First-principles data

| Compound | Symmetry | System | Theory | Remark | Result | observed |
|---|---|---|---|---|---|---|
| CoNiAgIr | Pmm2 | +0.5% uniaxial strain along [010] | DFT-LDA | - | near-Fermi-level density of states (DOS, window half-width ≈ 0.2 eV) 1.463 states/eV per atom; mean magnitude of the group velocity on the Fermi surface 1.954 10⁵ m/s; spin polarization near EF -40.35 %; largest atomic spin magnetic moment 1.576 μB | - |
| orthorhombic intermetallic Mg3Mn2FePt6 | Cmmm | - | MACE-MPA-0 (machine-learned potential) | not the ground state | Hill-averaged shear modulus GH 56.89 GPa; isotropic Young's modulus in the Voigt–Reuss–Hill (VRH) scheme 150.8 GPa; highest Gamma-point phonon wavenumber of the calculated cell 307.1 cm⁻¹; mixing energy relative to MgFePt2 and MgMnPt2 in the P4/mmm structure 7.545 meV atom⁻¹; ν (Hill average) 0.325; polycrystalline longitudinal elastic wave velocity vl 4.144 km/s | - |
| trigonal HgBe7S5Se3 | P3m1 | - | GAM | - | calculated minimum direct band gap 1.365 eV | - |
| monoclinic KNa2Sc3Se6 (potassium sodium scandium selenide) | Cm | - | r2SCAN meta-GGA | - | atomic volume 24.5 Å³ per atom | - |
| tetragonal intermetallic VPd2Ag | P4/mmm | - | BLYP | - | atomic volume 16.3 Å³ per atom | - |
| tetragonal intermetallic Mo4Al3 | I4/mmm | - | PET-OMat-S (machine-learned potential) | - | compression modulus 172 GPa | - |
| hexagonal Ni6SnSb (nickel tin antimonide) | P-6m2 | - | DFT-LDA | - | enthalpy of formation -0.13 eV/atom | - |
| monoclinic V2WO8 (vanadium tungsten oxide) | Cm | - | MS-PBEl | - | effective mass of electrons 1.34 m0 | - |
| tetragonal AgPbTeF | P4/nmm | P = 6 GPa | r2SCAN meta-GGA | - | atomic volume 20.7 Å³ per atom | - |
| Al2PAsO8 | Cmmm | - | HSE06 hybrid DFT | - | calculated minimum direct band gap 3.961 eV | - |
| monoclinic Cd2Si2PSb2As | C2 | - | HSE06 hybrid DFT | - | calculated bandgap energy 0.97 eV | - |
| monoclinic Be2Hg4TeSe5 | Cm | -4.5% isotropic strain within the (001) plane | DFT (PBEsol) | without LO-TO splitting | highest optical phonon frequency at Γ 542 cm⁻¹ | - |
| cubic intermetallic V6PtAl | Pm-3 | - | HSE12s | without LO-TO splitting | highest optical phonon frequency at Γ 369 cm⁻¹ | - |
| chalcopyrite CuInSe2 | - | +1.6% isotropic strain within the (110) plane | r2SCAN+rVV10 | - | atomic volume 24.6 Å³ per atom | unstrained CuInSe2 (I-42d): volume 24.26 Å³/atom (diffraction) |
| monoclinic Se2Te | C2 | - | r2SCAN+D4 | - | enthalpy of formation -0.01 eV/atom | - |
| A15 Nb3Sn | Pm-3n | +2% uniaxial strain along [111], other dimensions held | HSE06 hybrid DFT | - | calculated bandgap energy 0.00 eV | unstrained Nb3Sn (A15, Pm-3n): band gap 0 eV (a metal, no gap) |
| triclinic Li2MgSiSe3S | P1 | - | HSE06 hybrid DFT | - | calculated minimum direct band gap 4.057 eV | - |
| Li3Sb | Pm-3n | - | DFT-LDA | - | calculated bandgap energy 0.41 eV | Li3Sb (hexagonal, P63/mmc): band gap 1.0 eV (n-type) |
| WRuIrCu | Pmmm | - | SevenNet-0 (machine-learned potential) | without LO-TO splitting | highest optical phonon frequency at Γ 186 cm⁻¹ | - |
| ScTi5W2Zn4 | I4/mmm | - | PBEsol+DMFT | - | largest lasting magnetic moment of any d shell in the paramagnetic regime 0.662 μB; max. d-shell μ_inst 1.847 μB; QP mass enhancement 1.229 | - |
| tetragonal intermetallic KRb3Sr4Bi4 | I4mm | - | r2SCAN meta-GGA | doubtful | hole effective mass (harmonic mean over directions) 0.961 m0 | - |
| rhombohedral ordered Rb0.5K0.5Br | R-3m | - | r2SCAN0+SOC | - | calculated minimum direct band gap 6.370 eV | - |
| MgPt5 | Cmmm | +1.5% uniaxial strain along [100], other dimensions held | BLYP | - | near-Fermi-level density of states (DOS, window half-width ≈ 0.2 eV) 0.827 states/eV per atom | - |
| Sn2ZrS3Se3 | P3m1 | at 2 GPa | rVV10 | without LO-TO splitting | highest optical phonon frequency at Γ 319 cm⁻¹ | - |
| monoclinic CsCdClBr2 | P2_1/m | - | DFT (PBEsol) | doubtful | hole effective mass (harmonic mean over directions) 3.951 m0 | - |
| NbV3Pd8 | C2/m | - | PET-MAD-S 1.6 (machine-learned potential) | - | enthalpy of formation -0.30 eV/atom | - |
| NaRhSe2 | P-3m1 | - | r2SCAN meta-GGA | - | atomic volume 20.4 Å³ per atom | - |
| Pb5GeSe6 | C2/m | - | DFT-LDA | doubtful: the gap is so narrow that the bands may be inverted | effective mass of electrons 0.11 m0 | - |
| cubic Na2RuBr6 (sodium ruthenium bromide) | Fm-3m | - | DFT (PBEsol) | - | atomic volume 27.7 Å³ per atom | - |
| orthorhombic P2Te5 | Fdd2 | - | DFT-LDA | - | atomic volume 35.1 Å³ per atom | - |
| trigonal Ca2YS3 (calcium yttrium sulfide) | P-3m1 | - | r2SCAN meta-GGA | - | near-Fermi-level density of states (DOS, window half-width ≈ 0.2 eV) 0.220 states/eV per atom | - |
| orthorhombic Zn2Cd3S2Te3 | Imm2 | - | TASK | - | calculated bandgap energy 1.83 eV | - |